Cu3S3SeV [#160] by r2SCAN -> formation energy -0.70 eV per atom
rubidium platinum oxide Rb3PtO4 [#139], neutral rubidium monovacancy (4-fold site), 32-atom host supercell by r²SCAN+D3(BJ) -> density of states within about 0.4 eV of the Fermi level 0.975 states/eV per atom
intermetallic Nb2Mo3 [#166], neutral molybdenum monovacancy (next to 4 Mo and 4 Nb), 35-atom host supercell by r2SCAN -> mean outward shift of the defect site's first shell of neighbours -0.032 Å, largest shift of a host atom 0.079 Å
rubidium lanthanum sulfide RbLaS2 [#166], (11-20) surface, t_film = 6.4 Å by WC -> electron affinity 1.86 eV
BrCl11Cs4Rh2Tl2 [#6], middle pair by HSE06 -> shortest distance between the two Br atoms 4.255 Å
cesium rubidium thallium iodide CsRbTl2I4 [#10], neutral cesium-on-rubidium antisite, 32-atom supercell, referenced to the pure elements by MACE-MPA-0 (machine-learned potential) -> formation energy -0.10 eV
niobium cobalt telluride NbCoTe2 [#64], 2D slab, thickness 1 layer by PBEsol -> work function 4.31 eV
intermetallic SrCu2Al3 [#63] by optB88-vdW -> density of states within about 0.4 eV of the Fermi level 0.245 states/eV per atom
Hf4Ru5Sn [P4/mmm], (101) surface, 9.5 Å film by HSE06 (remark: doubtful: it includes the strain energy of another functional's geometry) -> surface energy 2.88 J/m²
cadmium tin oxide CdSnO3 [#11], antimony atom occupying a tin lattice site, substituted fraction x = 1/6 by HSE06 -> calculated widest gap near the Fermi level 2.060 eV, calculated gap between filled and empty levels 0.000 eV; vs experimental value: undoped CdSnO3 (Pnma): band gap = 3.0 eV (powder)
Ag4SSe [P4mm], Hg substituting for Ag, 1 in 16 by LAK -> net spin moment of the cell 1 μB, largest spin moment on one atom 0.216 μB
AsF6In (11-20) [#148], t_film = 3.8 Å by r2SCAN -> surface energy 0.11 J/m²
Mo3S6Te2Ti [#1], neutral molybdenum monovacancy (site 3 of 3), 24-atom supercell, referenced to the pure elements by r2SCAN (remark: doubtful: it includes the strain energy of another functional's geometry) -> formation energy 6.19 eV
La3IrPd2Sn3 [P-62m], (10-10) surface, 6.5 Å film by r2SCAN -> surface energy 1.11 J/m²
AsHgSbSn3 [#11] by MACE-MPA-0 (machine-learned potential) -> lowest optical phonon at the zone centre (negative if imaginary) 12.42 cm⁻¹
Ta2Nb7 [C2/m], (010) surface, 4.6 Å film by PBEsol+DMFT -> largest lasting moment of a d shell in the paramagnet 0.143 μB, largest instantaneous moment of a d shell 1.761 μB, mass enhancement of the quasiparticles 1.098
Hf6PdAs2 [P31m], neutral As vacancy, 27-atom cell by HISS -> density of states within about 0.4 eV of the Fermi level 0.524 states/eV per atom
intermetallic U2Ir2Sn (100) [#127], t_film = 11.4 Å by LDA -> density of states within about 0.2 eV of the Fermi level 2.429 states/eV per atom, spin polarisation near the Fermi level 57.30 %, largest spin moment on one atom 1.823 μB
Ba2Mg2Ga [C2/c], (010) surface, 11.1 Å film by r2SCAN -> surface energy 0.60 J/m²
orthorhombic B2Ru by PET-OMat-S (machine-learned potential) -> volume 9.0 Å³ per atom; vs experimental value: volume = 8.97 Å³/atom (diffraction)
intermetallic Hf2RhAu3 (110) [#99], t_film = 7.4 Å by TM -> work function 4.57 eV
ErSCl [Pmmn], sheet, 1 layer by rVV10 -> cleavage energy 0.30 J/m²
mercury zinc telluride HgZn2Te3 [#9] by r²SCAN+SOC -> hole mass (harmonic mean over directions) 0.131 m_e
intermetallic NbNi2Al (110) [#123], t_film = 5.9 Å by r2SCAN (remark: doubtful) -> density of states within about 0.2 eV of the Fermi level 0.614 states/eV per atom
Ni3Cu4 [I4/mmm], neutral Ni vacancy (next to 4 Cu and 8 Ni), 35-atom cell, Cu-rich by SevenNet-l3i5 (machine-learned potential) -> formation energy 1.18 eV
intermetallic Pd8AuSn2 [#2], gallium atom occupying a tin lattice site, substituted fraction x = 1/6 by r2SCAN -> lattice constant a 4.099 Å, lattice constant b 6.487 Å, lattice constant c 7.316 Å, mean distance from the doped site to its 12 nearest neighbours 2.817 Å, change in volume per atom -1.046 %
intermetallic Ti2CoCu (110) [#225], t_film = 6.3 Å by r2SCAN -> mean distance to the nearest neighbour 2.501 Å, distance between the film's outermost nuclei 4.304 Å, shortest distance between two atoms 2.352 Å
lanthanum bismuth oxide La3BiO6 [#148], strontium atom occupying a lanthanum lattice site, substituted fraction x = 1/12 by DD-RSH-CAM -> calculated widest gap near the Fermi level 2.259 eV, calculated gap between filled and empty levels 2.159 eV, net spin moment of the cell 1 μB, largest spin moment on one atom 0.163 μB
W2VSnS8 [Imm2] by r²SCAN-L (remark: doubtful: it includes the strain energy of another functional's geometry) -> formation energy -0.67 eV per atom
Hf2MoPd [Fm-3m] by PBEsol -> bulk modulus 177 GPa
TiMoC [I41md] by PBEsol -> volume 12.6 Å³ per atom
niobium molybdenum germanide Nb6Mo5Ge [#71], (001) surface, t_film = 20.3 Å by r²SCAN+SOC -> work function 4.76 eV